Relaxed structures from a DFT study of Ru on Si's site in ZrSiO4 (I41/amd)

They can include metastable forms and reference structures, such as a clean host or a free molecule. Learned potentials proposed many of the starting structures, and made any amorphous part.

A periodic cell (O168RuSi41Zr42, charge +1, atomic moments summing to 0.9 μB), relaxed in r2SCAN with forces of up to 0.12 eV/Å left:
252
Lattice="-13.2452 0 5.988 -6.6226 -13.2452 0 3.3113 3.3113 14.9701" pbc="T T T"
O -4.537 -8.272 0.316
Si -3.309 -4.966 0.747
O -6.52 -12.859 0.995
O -6.736 -10.318 0.993
O -9.905 -12.797 1.839
O -3.318 -6.187 1.819
O -3.301 -3.746 1.82
Zr -3.308 -1.655 2.246
Ru -6.625 -11.587 2.269
Si -6.621 -4.937 2.251
O -7.84 -8.305 2.667
O -5.415 -8.317 2.651
O -5.396 -1.642 2.674
O -1.206 -1.617 2.653
O -12.068 -11.589 3.318
O -7.839 -4.957 3.32
O -5.4 -4.953 3.317
O -7.929 -11.468 3.48
Si -6.621 -8.293 3.743
Zr -9.932 -4.967 3.742
Zr -3.31 -4.965 3.742
Si -6.618 -1.651 3.745
Zr -10.046 -11.587 3.775
O -9.961 -9.5 4.174
O -9.929 -7.062 4.165
O -3.325 -7.064 4.16
O -9.924 -2.876 4.164
O -3.297 -2.867 4.162
O -3.316 -0.428 4.176
O -13.252 -9.51 4.815
O -6.591 -9.514 4.822
O -13.247 -7.075 4.814
O -6.619 -7.066 4.807
O -6.618 -2.873 4.814
O -6.625 -0.432 4.818
O -0.03 -0.42 4.824
Si -9.938 -8.277 5.242
Zr -13.243 -5.001 5.231
Zr -6.623 -4.964 5.236
Si -9.929 -1.657 5.237
Si -3.309 -1.654 5.243
Zr -13.28 -11.595 5.252
Zr -6.623 -11.59 5.364
O -17.792 -11.56 5.652
O -15.352 -11.586 5.675
O -11.18 -11.589 5.681
O -8.732 -11.591 5.702
O -11.155 -4.972 5.663
O -8.714 -4.968 5.662
O -4.531 -4.962 5.658
O -2.092 -4.963 5.657
O -15.345 -8.293 6.315
O -11.156 -8.274 6.317
O -8.711 -8.287 6.307
O -4.532 -8.281 6.314
O -11.151 -1.676 6.308
O -8.713 -1.65 6.313
O -4.531 -1.658 6.312
O -2.09 -1.653 6.316
Si -16.579 -11.588 6.738
Zr -13.247 -8.289 6.738
Zr -6.623 -8.263 6.741
Si -9.934 -4.968 6.735
Si -3.311 -4.963 6.73
Zr -13.238 -1.746 6.707
Zr -6.621 -1.662 6.738
Si -9.956 -11.588 6.758
O -13.243 -10.375 7.165
O -6.621 -10.371 7.192
O -13.248 -6.208 7.161
O -6.624 -6.185 7.154
O -13.243 -3.779 7.165
O -6.626 -3.749 7.156
O -6.619 0.432 7.165
O 0.004 0.438 7.192
O -16.598 -10.381 7.828
O -9.947 -10.366 7.823
O -9.932 -6.187 7.808
O -3.312 -6.183 7.799
O -9.938 -3.748 7.808
O -3.311 -3.744 7.804
O -9.955 0.438 7.812
O -3.326 0.436 7.822
Si -13.215 -11.595 8.233
Zr -16.557 -8.277 8.231
Zr -9.938 -8.274 8.237
Zr -3.311 -8.274 8.223
Si -13.245 -4.998 8.239
Si -6.625 -4.966 8.23
Zr -9.928 -1.66 8.233
Zr -3.312 -1.654 8.236
Si 0.008 1.656 8.271
O -14.47 -8.292 8.661
O -12.03 -8.285 8.659
O -7.844 -8.274 8.655
O -5.406 -8.274 8.655
O -7.841 -1.655 8.658
O -5.403 -1.657 8.657
O -1.216 -1.657 8.657
O -12.027 -1.629 8.655
O -14.431 -11.592 9.308
O -12.007 -11.591 9.311
O -14.466 -4.981 9.305
O -12.025 -4.981 9.307
O -7.844 -4.967 9.302
O -5.405 -4.967 9.299
O -1.217 1.655 9.323
O 1.235 1.657 9.319
O -18.567 -11.711 9.468
Zr -9.925 -11.585 9.741
Si -13.248 -8.285 9.733
Si -6.626 -8.276 9.729
Zr -9.933 -4.966 9.729
Zr -3.312 -4.956 9.715
Si -6.621 -1.654 9.731
Si 0.004 -1.656 9.731
Si -13.245 -1.642 9.733
Zr -16.449 -11.592 9.764
O -3.316 -7.051 10.136
O -3.311 -2.866 10.149
O -16.552 -9.505 10.162
O -9.931 -9.494 10.16
O -9.937 -7.056 10.155
O -9.94 -2.873 10.152
O -9.906 -0.434 10.161
O -3.306 -0.429 10.157
O -13.243 -9.504 10.806
O -6.626 -9.497 10.801
O -13.25 -7.063 10.802
O -6.629 -7.057 10.802
O -13.247 -2.869 10.795
O -6.623 -2.873 10.803
O -6.619 -0.433 10.803
O 0.006 -0.436 10.803
Si -16.558 -8.278 11.227
Si -9.938 -8.273 11.228
Si -3.32 -8.275 11.192
Zr -13.244 -4.972 11.224
Zr -6.624 -4.964 11.221
Si -9.929 -1.657 11.23
Si -3.308 -1.649 11.226
Zr -6.586 1.654 11.242
Zr 0.009 1.654 11.238
O -11.154 -4.965 11.649
O -8.715 -4.966 11.648
O -4.533 -4.943 11.634
O -2.09 -4.942 11.633
O 2.099 1.632 11.644
O -17.755 -11.59 11.691
O -15.308 -11.592 11.666
O -4.515 1.663 11.659
O -2.08 1.663 11.659
O -15.338 -8.274 12.297
O -11.156 -8.274 12.301
O -8.718 -8.272 12.302
O -4.539 -8.275 12.269
O -8.712 -1.663 12.305
O -11.156 -1.646 12.296
O -4.528 -1.645 12.299
O -2.089 -1.646 12.299
Zr -13.246 -8.278 12.724
Zr -6.64 -8.279 12.719
Si -9.934 -4.966 12.721
Si -3.311 -4.939 12.7
Zr -13.246 -1.671 12.73
Zr -6.62 -1.658 12.724
Zr 0.003 -1.658 12.723
Si -9.905 1.653 12.744
Si -3.296 1.669 12.73
O -6.616 -10.371 13.146
O -13.244 -6.186 13.143
O -6.617 -6.189 13.15
O -13.243 -3.748 13.142
O -6.625 -3.748 13.143
O -13.229 -10.371 13.153
O -6.604 0.435 13.152
O 0.004 0.435 13.152
O -16.531 -10.37 13.806
O -9.924 -10.358 13.801
O -9.932 -6.184 13.795
O -3.31 -6.164 13.757
O -9.934 -3.747 13.793
O -3.31 -3.721 13.782
O -9.907 0.432 13.81
O -3.3 0.45 13.8
Zr -3.321 -8.277 14.11
Zr -9.942 -8.27 14.221
Si -13.244 -4.968 14.217
Si -6.625 -4.965 14.217
Zr -9.928 -1.662 14.224
Zr -3.308 -1.624 14.212
Si -6.607 1.655 14.225
Si 0.006 1.657 14.221
O -14.468 -8.277 14.64
O -12.029 -8.275 14.646
O -5.404 -8.305 14.633
O -12.023 -1.659 14.644
O -7.835 -1.66 14.646
O -5.395 -1.655 14.646
O -1.218 -1.649 14.646
O -7.846 -8.28 14.653
O -14.465 -4.965 15.285
O -12.025 -4.966 15.29
O -7.841 -4.97 15.294
O -5.402 -4.947 15.288
O -7.827 1.652 15.295
O -5.39 1.656 15.298
O -1.208 1.669 15.3
O 1.231 1.651 15.289
Si -13.251 -8.278 15.716
Si -6.621 -8.279 15.716
Zr -9.935 -4.965 15.714
Zr -3.314 -4.876 15.685
Si -6.616 -1.657 15.718
Zr -9.916 1.646 15.72
Zr -3.304 1.669 15.723
O -16.56 -9.503 16.13
O -9.95 -9.493 16.145
O -9.952 -7.054 16.143
O -9.931 -2.882 16.14
O -3.309 -2.844 16.145
O -9.93 -0.446 16.143
O -3.307 -0.415 16.144
O -13.252 -9.497 16.79
O -13.254 -7.058 16.788
O -6.613 -7.061 16.793
O -13.244 -2.874 16.791
O -6.614 -2.877 16.792
O -6.618 -0.439 16.792
Si -9.973 -8.273 17.209
Zr -13.245 -4.964 17.209
Zr -6.628 -4.964 17.215
Si -9.931 -1.666 17.214
Zr -6.611 1.654 17.214
O -11.155 -4.972 17.637
O -8.716 -4.976 17.639
O -8.705 1.632 17.629
O -4.524 1.662 17.643
O -15.347 -8.275 18.256
O -11.18 -8.277 18.291
O -11.15 -1.669 18.288
O -8.711 -1.672 18.287
Zr -13.254 -8.274 18.707
Si -9.937 -4.981 18.709
Si -9.925 1.628 18.697
O -13.251 -6.185 19.13
O -13.243 -3.746 19.136
O -6.631 2.879 19.14
O -9.932 2.854 19.75
O -9.926 0.408 19.775
Si -13.247 -4.968 20.204
O -12.021 -1.661 20.635

A periodic cell (O168RuSi41Zr42, charge +3, atomic moments summing to 0.9 μB), relaxed in r2SCAN with forces of up to 0.12 eV/Å left:
252
Lattice="-13.2452 0 5.988 -6.6226 -13.2452 0 3.3113 3.3113 14.9701" pbc="T T T"
O -4.54 -8.246 0.312
Si -3.304 -4.96 0.747
O -6.191 -10.209 1.168
O -3.313 -6.182 1.819
O -3.289 -3.74 1.82
O -10.018 -12.809 1.892
Ru -6.739 -11.531 2.115
Si -6.613 -4.899 2.259
Zr -3.315 -1.66 2.264
O -7.82 -8.357 2.636
O -5.402 -8.248 2.668
O -5.395 -1.649 2.68
O -1.19 -1.593 2.653
O -7.987 -11.775 3.281
O -7.833 -4.944 3.32
O -5.392 -4.942 3.32
O -12.096 -11.587 3.361
O -5.462 -11.566 3.368
Si -6.626 -8.296 3.742
Zr -9.926 -4.961 3.742
Zr -10.115 -11.585 3.803
Zr -3.301 -4.965 3.752
Si -6.618 -1.647 3.75
O -9.937 -9.505 4.191
O -9.916 -7.065 4.157
O -3.309 -7.067 4.156
O -9.917 -2.872 4.165
O -3.284 -2.867 4.166
O -3.318 -0.427 4.196
O -6.647 -9.563 4.769
O -13.251 -9.518 4.818
O -13.252 -7.086 4.812
O -6.64 -7.08 4.809
O -6.621 -2.87 4.818
O -6.621 -0.43 4.827
O 0.028 -0.394 4.795
Si -9.93 -8.273 5.246
Zr -13.239 -5.022 5.221
Zr -6.618 -4.961 5.242
Si -9.924 -1.654 5.238
Zr -13.286 -11.599 5.275
Si -3.298 -1.659 5.254
Zr -6.608 -11.602 5.388
O -17.772 -11.594 5.621
O -15.347 -11.591 5.673
O -11.177 -11.589 5.703
O -8.719 -11.585 5.655
O -11.153 -4.975 5.663
O -8.711 -4.971 5.661
O -4.524 -4.968 5.661
O -2.085 -4.967 5.662
O -15.343 -8.299 6.318
O -11.153 -8.272 6.313
O -8.708 -8.28 6.31
O -4.546 -8.295 6.289
O -11.154 -1.678 6.305
O -4.52 -1.668 6.321
O -8.713 -1.643 6.32
O -2.072 -1.648 6.318
Si -16.567 -11.596 6.731
Zr -13.241 -8.302 6.737
Zr -6.631 -8.258 6.733
Si -9.93 -4.974 6.735
Si -3.304 -4.968 6.736
Zr -13.229 -1.817 6.732
Zr -6.61 -1.663 6.745
Si -9.927 -11.589 6.752
O -19.478 -12.898 7.148
O -13.25 -10.382 7.173
O -6.61 -10.379 7.183
O -13.245 -6.224 7.16
O -6.616 -6.185 7.157
O -13.245 -3.805 7.166
O -6.621 -3.75 7.155
O -6.625 0.429 7.174
O 0.015 0.437 7.187
O -16.616 -10.384 7.813
O -9.919 -10.368 7.815
O -9.93 -6.189 7.81
O -3.307 -6.192 7.802
O -9.934 -3.751 7.806
O -3.3 -3.749 7.811
O -9.974 0.442 7.816
O -3.293 0.435 7.813
Si -13.216 -11.599 8.243
Zr -16.541 -8.26 8.228
Zr -9.94 -8.275 8.233
Zr -3.313 -8.28 8.21
Si -13.238 -5.024 8.248
Si -6.617 -4.964 8.232
Zr -9.914 -1.677 8.234
Zr -3.302 -1.657 8.241
Si 0.016 1.653 8.274
O -7.847 -8.278 8.634
O -5.408 -8.278 8.63
O -14.469 -8.298 8.662
O -12.029 -8.292 8.658
O -12.016 -1.698 8.658
O -7.836 -1.652 8.665
O -5.395 -1.655 8.661
O -1.205 -1.658 8.663
O -14.446 -11.593 9.309
O -12.006 -11.594 9.317
O -14.46 -4.989 9.309
O -12.019 -4.984 9.311
O -7.836 -4.962 9.303
O -5.398 -4.961 9.304
O -1.206 1.65 9.325
O 1.238 1.65 9.326
Zr -16.46 -11.598 9.739
Si -13.245 -8.291 9.733
Si -6.628 -8.278 9.694
Zr -9.922 -4.971 9.732
Zr -3.305 -4.959 9.722
Si 0.012 -1.658 9.739
Si -13.231 -1.648 9.739
Si -6.612 -1.65 9.735
Zr -3.291 1.659 9.74
O -16.563 -9.512 10.142
O -3.358 -7.057 10.143
O -9.936 -9.495 10.158
O -9.94 -7.058 10.155
O -9.923 -2.874 10.154
O -3.302 -2.872 10.16
O -9.938 -0.432 10.153
O -3.298 -0.427 10.155
O -13.242 -9.508 10.807
O -6.632 -9.494 10.776
O -13.244 -7.068 10.802
O -6.635 -7.061 10.772
O -13.255 -2.863 10.809
O -6.613 -2.87 10.809
O -6.616 -0.43 10.807
O 0.015 -0.437 10.813
Si -16.562 -8.288 11.216
Si -9.963 -8.275 11.222
Si -3.357 -8.281 11.19
Zr -13.237 -4.975 11.232
Zr -6.609 -4.948 11.217
Si -9.929 -1.656 11.229
Si -3.301 -1.646 11.225
Zr 0.025 1.642 11.24
Zr -6.582 1.65 11.252
O -17.757 -11.595 11.641
O -15.318 -11.594 11.647
O -4.524 -4.963 11.65
O -11.142 -4.966 11.655
O -8.695 -4.978 11.655
O -2.086 -4.973 11.657
O 2.109 1.646 11.659
O -4.504 1.674 11.662
O -2.059 1.683 11.665
O -15.345 -8.287 12.29
O -11.156 -8.274 12.317
O -8.734 -8.27 12.3
O -4.544 -8.283 12.337
O -11.153 -1.655 12.298
O -8.708 -1.653 12.299
O -4.519 -1.635 12.301
O -2.084 -1.637 12.303
Zr -6.698 -8.273 12.608
Zr -13.253 -8.282 12.72
Si -9.918 -4.97 12.722
Si -3.308 -4.958 12.72
Zr -13.236 -1.686 12.746
Zr -6.615 -1.659 12.727
Zr 0.01 -1.651 12.726
Si -9.913 1.651 12.726
Si -3.281 1.691 12.727
O -13.241 -6.193 13.145
O -6.555 -6.22 13.146
O -13.231 -10.371 13.154
O -6.545 -10.326 13.159
O -13.236 -3.756 13.151
O -6.609 -3.765 13.15
O -6.603 0.436 13.155
O 0.023 0.46 13.161
O -16.547 -10.374 13.791
O -9.895 -10.335 13.801
O -9.904 -6.194 13.795
O -3.312 -6.185 13.804
O -9.92 -3.752 13.796
O -3.312 -3.721 13.786
O -9.922 0.432 13.796
O -3.291 0.473 13.8
Zr -3.212 -8.295 14.047
Zr -9.923 -8.263 14.236
Si -13.239 -4.978 14.224
Si -6.603 -4.991 14.215
Zr -9.921 -1.659 14.22
Zr -3.304 -1.589 14.196
Si -6.605 1.656 14.228
Si 0.03 1.688 14.227
O -14.463 -8.281 14.639
O -12.005 -8.275 14.65
O -7.573 -8.266 14.596
O -12.016 -1.661 14.65
O -7.827 -1.662 14.644
O -5.385 -1.65 14.646
O -1.215 -1.644 14.647
O -4.95 -8.254 15.306
O -14.458 -4.973 15.297
O -12.014 -4.976 15.29
O -7.82 -4.988 15.293
O -5.381 -4.994 15.294
O -7.827 1.654 15.298
O -5.382 1.666 15.296
O -1.191 1.681 15.298
O 1.251 1.693 15.308
Si -13.241 -8.279 15.707
Zr -9.925 -4.957 15.711
Zr -3.31 -4.778 15.69
Si -6.608 -1.654 15.717
Zr -9.913 1.644 15.718
Zr -3.292 1.683 15.72
Si -6.519 -8.271 15.82
O -16.602 -9.505 16.13
O -9.893 -9.475 16.135
O -9.895 -7.059 16.134
O -9.922 -2.882 16.139
O -3.309 -2.806 16.146
O -9.92 -0.44 16.143
O -3.297 -0.39 16.142
O -13.239 -9.496 16.784
O -13.243 -7.062 16.785
O -13.238 -2.876 16.798
O -6.595 -2.879 16.786
O -6.613 -0.437 16.792
O -6.68 -7.056 16.878
Si -9.96 -8.267 17.21
Zr -13.241 -4.962 17.209
Zr -6.638 -4.955 17.224
Si -9.924 -1.663 17.211
Zr -6.608 1.652 17.213
O -11.151 -4.991 17.633
O -8.713 -4.972 17.643
O -8.699 1.654 17.647
O -4.52 1.681 17.641
O -15.348 -8.285 18.223
O -11.18 -8.276 18.273
O -11.141 -1.668 18.288
O -8.706 -1.674 18.286
Zr -13.224 -8.279 18.676
Si -9.939 -4.992 18.709
Si -9.919 1.635 18.714
O -13.256 -6.195 19.139
O -13.23 -3.747 19.135
O -6.625 2.883 19.14
O -9.925 0.41 19.788
O -9.926 2.863 19.793
Si -13.243 -4.967 20.204
O -12.017 -1.657 20.633

A periodic cell (O168RuSi41Zr42, charge +2, atomic moments summing to 1.8 μB), relaxed in r2SCAN with forces of up to 0.10 eV/Å left:
252
Lattice="-13.2452 0 5.988 -6.6226 -13.2452 0 3.3113 3.3113 14.9701" pbc="T T T"
O -4.544 -8.27 0.322
Si -3.309 -4.967 0.748
O -6.637 -12.884 1.065
O -6.657 -10.299 1.063
O -9.908 -12.798 1.834
O -3.32 -6.188 1.82
O -3.3 -3.746 1.822
Ru -6.616 -11.591 2.243
Zr -3.312 -1.661 2.249
Si -6.621 -4.915 2.257
O -7.837 -8.296 2.66
O -5.416 -8.311 2.658
O -5.397 -1.638 2.679
O -1.209 -1.633 2.661
O -12.077 -11.589 3.323
O -7.84 -4.952 3.322
O -5.4 -4.947 3.32
O -7.909 -11.59 3.426
Si -6.626 -8.29 3.747
Zr -9.933 -4.965 3.745
Zr -3.311 -4.964 3.747
Si -6.621 -1.648 3.748
Zr -10.076 -11.588 3.761
O -9.943 -9.51 4.17
O -9.931 -7.067 4.162
O -3.327 -7.066 4.157
O -9.928 -2.874 4.171
O -3.301 -2.864 4.161
O -3.317 -0.422 4.172
O -13.257 -9.521 4.814
O -6.631 -9.537 4.8
O -13.249 -7.087 4.813
O -6.622 -7.07 4.813
O -6.621 -2.87 4.818
O -6.628 -0.428 4.82
O 0.004 -0.39 4.794
Si -9.935 -8.282 5.24
Zr -13.245 -5.021 5.222
Zr -6.624 -4.963 5.239
Si -9.936 -1.653 5.241
Si -3.306 -1.649 5.241
Zr -13.296 -11.598 5.262
Zr -6.62 -11.588 5.396
O -17.842 -11.586 5.692
O -15.377 -11.595 5.67
O -11.182 -11.588 5.672
O -8.731 -11.586 5.669
O -11.159 -4.976 5.664
O -8.716 -4.97 5.663
O -4.532 -4.96 5.658
O -2.093 -4.96 5.657
O -15.348 -8.295 6.317
O -11.157 -8.285 6.308
O -8.71 -8.287 6.306
O -4.543 -8.291 6.301
O -11.162 -1.667 6.311
O -4.528 -1.653 6.309
O -8.72 -1.643 6.319
O -2.08 -1.64 6.307
Si -16.593 -11.59 6.74
Si -9.95 -11.586 6.744
Zr -13.247 -8.3 6.736
Zr -6.627 -8.255 6.745
Si -9.937 -4.972 6.735
Si -3.312 -4.96 6.731
Zr -13.24 -1.807 6.721
Zr -6.618 -1.662 6.739
O -13.248 -10.382 7.164
O -6.619 -10.375 7.193
O -13.249 -6.224 7.16
O -6.625 -6.181 7.157
O -13.244 -3.803 7.165
O -6.629 -3.747 7.156
O -6.624 0.431 7.165
O 0.005 0.443 7.192
O -16.589 -10.379 7.824
O -9.937 -10.366 7.809
O -9.935 -6.189 7.808
O -3.316 -6.182 7.797
O -9.944 -3.747 7.805
O -3.31 -3.74 7.804
O -9.976 0.444 7.825
O -3.314 0.438 7.807
Si -13.202 -11.598 8.233
Zr -16.554 -8.272 8.233
Zr -9.939 -8.277 8.234
Zr -3.313 -8.276 8.211
Si -13.246 -5.021 8.244
Si -6.625 -4.962 8.234
Zr -9.926 -1.665 8.236
Zr -3.309 -1.649 8.233
Si 0.013 1.656 8.28
O -12.034 -1.631 8.646
O -14.47 -8.295 8.66
O -12.031 -8.29 8.655
O -7.842 -8.275 8.653
O -5.409 -8.274 8.652
O -5.403 -1.653 8.654
O -1.212 -1.655 8.656
O -7.842 -1.648 8.66
O -14.421 -11.594 9.308
O -11.996 -11.59 9.309
O -14.468 -4.986 9.305
O -12.026 -4.984 9.307
O -7.846 -4.962 9.303
O -5.405 -4.962 9.302
O -1.212 1.655 9.328
O 1.237 1.655 9.327
O -18.579 -11.569 9.422
Zr -9.914 -11.583 9.734
Si -13.247 -8.288 9.732
Si -6.625 -8.277 9.729
Zr -9.933 -4.967 9.732
Zr -3.313 -4.954 9.72
Si -6.618 -1.65 9.732
Si 0.004 -1.655 9.735
Si -13.243 -1.643 9.737
Zr -16.414 -11.592 9.757
O -3.316 -7.051 10.128
O -9.943 -2.866 10.149
O -16.55 -9.509 10.157
O -9.932 -9.493 10.155
O -9.939 -7.056 10.152
O -3.31 -2.865 10.151
O -9.924 -0.426 10.159
O -3.304 -0.426 10.152
O -13.245 -9.507 10.805
O -6.624 -9.494 10.806
O -13.249 -7.064 10.8
O -6.629 -7.058 10.803
O -13.243 -2.861 10.804
O -6.622 -2.869 10.803
O -6.617 -0.428 10.802
O 0.008 -0.435 10.808
Si -16.563 -8.281 11.223
Si -9.94 -8.273 11.225
Si -3.321 -8.276 11.173
Zr -13.244 -4.972 11.227
Zr -6.622 -4.961 11.225
Si -9.934 -1.652 11.23
Si -3.307 -1.645 11.223
Zr 0.017 1.654 11.247
Zr -6.573 1.655 11.251
O -8.713 -4.964 11.648
O -4.532 -4.951 11.646
O -2.092 -4.953 11.646
O -17.755 -11.595 11.664
O -15.307 -11.594 11.66
O -11.154 -4.961 11.65
O 2.103 1.641 11.658
O -4.506 1.668 11.657
O -2.072 1.671 11.66
O -15.342 -8.275 12.292
O -11.155 -8.274 12.303
O -8.72 -8.27 12.3
O -4.533 -8.276 12.264
O -8.713 -1.655 12.299
O -11.159 -1.642 12.297
O -4.525 -1.636 12.299
O -2.089 -1.641 12.299
Zr -13.249 -8.278 12.723
Zr -6.65 -8.275 12.714
Si -9.933 -4.963 12.721
Si -3.313 -4.943 12.712
Zr -13.241 -1.678 12.736
Zr -6.62 -1.657 12.725
Zr 0.003 -1.658 12.725
Si -9.909 1.651 12.735
Si -3.287 1.68 12.729
O -13.246 -6.185 13.141
O -13.245 -3.751 13.147
O -6.62 -3.747 13.149
O -13.227 -10.371 13.153
O -6.601 -10.361 13.16
O -6.61 -6.192 13.153
O -6.6 0.438 13.153
O 0.009 0.438 13.158
O -16.54 -10.372 13.794
O -9.918 -10.352 13.803
O -9.929 -6.182 13.795
O -3.313 -6.167 13.784
O -9.932 -3.745 13.794
O -3.309 -3.718 13.789
O -9.915 0.433 13.803
O -3.296 0.462 13.8
Zr -3.328 -8.277 14.062
Zr -9.94 -8.265 14.221
Si -13.246 -4.971 14.221
Si -6.619 -4.967 14.219
Zr -9.926 -1.659 14.222
Zr -3.307 -1.604 14.204
Si -6.607 1.656 14.228
Si 0.012 1.659 14.227
O -14.469 -8.279 14.638
O -12.028 -8.273 14.647
O -7.832 -8.274 14.649
O -12.024 -1.659 14.645
O -7.833 -1.658 14.646
O -5.39 -1.652 14.649
O -1.22 -1.649 14.648
O -5.368 -8.28 14.659
O -14.466 -4.966 15.291
O -12.027 -4.968 15.293
O -7.833 -4.974 15.3
O -5.392 -4.956 15.29
O 1.238 1.644 15.296
O -7.828 1.652 15.297
O -5.39 1.66 15.302
O -1.203 1.67 15.305
Si -13.253 -8.278 15.713
Si -6.613 -8.277 15.715
Zr -9.937 -4.965 15.711
Zr -3.314 -4.819 15.698
Si -6.614 -1.653 15.718
Zr -9.915 1.645 15.72
Zr -3.304 1.679 15.722
O -16.558 -9.505 16.12
O -9.947 -9.489 16.147
O -9.949 -7.053 16.145
O -9.928 -2.884 16.14
O -3.306 -2.823 16.148
O -9.927 -0.445 16.145
O -3.305 -0.4 16.146
O -13.251 -9.495 16.792
O -13.255 -7.063 16.792
O -6.596 -7.067 16.803
O -13.245 -2.875 16.795
O -6.608 -2.876 16.791
O -6.617 -0.438 16.796
Si -9.981 -8.271 17.209
Zr -13.25 -4.965 17.212
Zr -6.63 -4.958 17.215
Si -9.93 -1.667 17.213
Zr -6.615 1.653 17.217
O -11.159 -4.98 17.638
O -8.715 -4.987 17.642
O -8.703 1.64 17.64
O -4.528 1.668 17.647
O -15.355 -8.277 18.254
O -11.185 -8.278 18.294
O -11.147 -1.674 18.289
O -8.712 -1.678 18.288
Zr -13.254 -8.279 18.701
Si -9.941 -4.992 18.707
Si -9.922 1.632 18.709
O -13.266 -6.198 19.143
O -13.244 -3.751 19.14
O -6.64 2.885 19.145
O -9.923 0.404 19.782
O -9.926 2.856 19.777
Si -13.253 -4.972 20.208
O -12.019 -1.664 20.637

A periodic cell (O64RuSi15Zr16, charge +3, atomic moments summing to 0.9 μB), relaxed in r2SCAN:
96
Lattice="6.6226 -6.6226 5.988 6.6226 6.6226 5.988 -6.6226 -6.6226 5.988" pbc="T T T"
O 1.218 -1.663 2.644
O -1.205 -1.637 2.626
Si -0.001 -1.652 3.72
Zr 3.455 1.644 3.741
O 3.336 -2.896 4.156
O 3.317 -0.441 4.151
O -0.025 -0.368 4.728
O -0.003 -2.859 4.802
Zr 0.007 -4.979 5.222
Si 3.316 -1.668 5.221
O 2.128 -4.981 5.639
O 2.102 1.643 5.65
O -4.58 -4.957 5.673
O -2.104 -4.983 5.65
O 4.621 -5.012 5.723
O 4.553 1.641 5.656
O 2.088 -1.654 6.286
O 4.543 -1.665 6.293
Si -3.323 -4.978 6.717
Si 3.331 -4.985 6.724
Zr -0.001 -1.693 6.718
Zr 6.628 -1.529 6.703
Si 3.322 1.641 6.726
Zr 6.62 4.796 6.697
O 6.768 -6.295 7.093
O 0.013 -6.197 7.123
O 0.004 -3.762 7.127
O 6.593 -3.699 7.083
O 6.623 2.826 7.148
O 6.619 0.443 7.154
O -3.349 -6.194 7.8
O 3.337 -6.191 7.817
O -3.339 -3.772 7.809
O 3.325 -3.766 7.801
O 3.332 0.422 7.796
O 3.331 2.858 7.796
Zr -3.302 -8.3 8.216
Zr 3.308 -8.3 8.215
Si 0 -4.981 8.182
Ru 6.607 -5.002 8.216
Zr 3.307 -1.663 8.216
Si 6.625 1.637 8.249
O -1.215 -8.271 8.634
O 1.22 -8.28 8.637
O -1.215 -1.685 8.634
O 1.22 -1.685 8.636
O 5.415 -1.71 8.63
O 7.837 -1.696 8.623
O -1.196 -4.991 9.275
O 1.186 -4.979 9.286
O 5.311 -4.842 9.334
O 5.41 1.644 9.308
O 7.845 1.642 9.303
O 7.908 -5.036 9.351
Si 0.002 -8.285 9.705
Zr 3.157 -4.987 9.734
Si 0.002 -1.682 9.705
Si 6.63 -1.685 9.713
Zr 3.339 1.644 9.714
Zr 9.914 1.638 9.713
O 3.314 -9.51 10.134
O 3.313 -7.063 10.143
O 3.305 -2.902 10.142
O 9.94 -2.899 10.142
O 3.306 -0.448 10.14
O 9.943 -0.449 10.137
O 0 -9.504 10.783
O 0.003 -7.053 10.776
O -0.004 -2.918 10.77
O 6.652 -2.945 10.754
O 0 -0.465 10.785
O 6.625 -0.468 10.783
Zr 0.013 -11.606 11.047
Si 3.314 -8.292 11.21
Zr -0.004 -4.987 11.209
Si 3.312 -1.672 11.209
Si 9.937 -1.67 11.209
Zr 6.624 -4.973 11.373
O 4.52 -4.984 11.634
O 2.066 -4.986 11.65
O 2.084 -8.291 12.277
O 4.534 -8.286 12.284
O 2.083 -1.68 12.277
O 4.536 -1.68 12.279
O 8.719 -1.675 12.284
O 11.166 -1.671 12.277
Si 3.303 -4.982 12.714
Zr 6.629 -1.645 12.705
O 6.622 -6.202 13.142
O 6.619 -3.759 13.15
O 3.299 -6.199 13.785
O 3.299 -3.765 13.785
Zr 3.319 -8.288 14.204
Si 6.623 -4.983 14.204
O 5.404 -4.984 15.267
O 7.848 -4.987 15.257
